Computed values

Task: estimate the DFT-PBEsol result for a (100) slab of WMoN (tungsten molybdenum nitride) (I-4m2) (d<sub>slab</sub> = 8.5 Å).
Answer: work function 4.13 eV

Q: What does DFT (LDA) give for indium on the tungsten site in a sheet of WTe<sub>2</sub> (tungsten telluride) (8.33% In-doped)?
A: The work function is 4.78 eV.

Task: estimate the PBE+D3(BJ) result for a (11-20) slab of Si<sub>2</sub>CGe (P3m1) (d<sub>slab</sub> = 8.6 Å).
Answer: work function 4.55 eV

Q: What does MS2 give for a sheet of GeSb2Se2Te2 (R3m) (2 layers) (remark: doubtful)?
A: The work function is 4.05 eV.

Task: estimate the DFT-PBE result for a (11-20) slab of SnHfGe<sub>2</sub> (tin hafnium germanide) (R3m) (d<sub>slab</sub> = 13.0 Å) (remark: doubtful: the cells may differ in a second way, such as a distortion that only some of them made, so their differences needn't come from the stated change).
Answer: work function 4.48 eV

Q: What does DFT-PBEsol give for a (11-20) slab of AlB2-type ScB<sub>2</sub> (d<sub>slab</sub> = 6.3 Å)?
A: The work function is 3.88 eV.
Experimentally, the (11-20) surface of ScB2 (P6/mmm) has a work function of 5 eV (single crystal, (11-20) face, synchrotron X-ray photoemission).

Task: estimate the DFT (LDA) result for a (110) slab of CoNiSi<sub>2</sub> (cobalt nickel silicide) (Pmm2) (d<sub>slab</sub> = 8.6 Å).
Answer: work function 5.11 eV

Task: estimate the DFT-PBE result for the (0001) surface of rhombohedral Bi (R-3m) (15.3 Å film).
Answer: work function 3.88 eV
Experimentally, Bi (A7, R-3m) has a work function of 4.28 eV (thermionic).